Within HSE, 2H-MoSSe (P63mc) is found to have a computed energy gap of 0.0 eV. When MoSSe (P3m1) is measured, the optical gap is 1.68 eV (film, 1 layer, photoluminescence).

Within TASK, ZrMo2O8 (C2/m, no. 12) (uniaxial strain ε = +0.8% along [001]) is found to have a computed energy gap of 3.8 eV.

Within HISS, TaTiSi (P4/nmm, no. 129) is found to have a computed energy gap of 0.0 eV.

Within HSE, Sc2FeZn4Ge2 (I4/mmm) is found to have a computed energy gap of 0.0 eV.

Ca2YSe3 (P-3m1, no. 164) was studied in TM, where its computed energy gap equals 0.0 eV.

Within GGA-PBEsol, Sn3GeTe4 (P2/c, no. 13) (uniaxial strain ε = +1.5% along [001]) is found to have a computed energy gap of 0.0 eV.

Ga4GeSb2Se (I-42m, no. 121) was studied in GGA-PBEsol, where its computed energy gap equals 0.0 eV.

Within r²SCAN, Hf5Cd4Al (P4/mmm, no. 123) ((001) biaxial strain, ε = +0.5%) is found to have a computed energy gap of 0.0 eV.

Within HSE, BaCa3Rh6Cu2 (R3m, no. 160) (using the BaCa3Pt6Cu2 cell parameters) is found to have a computed energy gap of 0.0 eV.

Al3AuO6 (P-1, no. 2) (P = 4 GPa) was studied in SCAN0, where its computed energy gap equals 4.7 eV.

Mn (Fm-3m, no. 225) (P = 10 GPa) was studied in HSE, where its computed energy gap equals 0.0 eV. In the lab, Mn (β, P4132) at ambient pressure shows a band gap of 0 eV (metallic, no gap).

Within r²SCAN, Li2BeSi (F-43m, no. 216) is found to have a computed energy gap of 0.6 eV.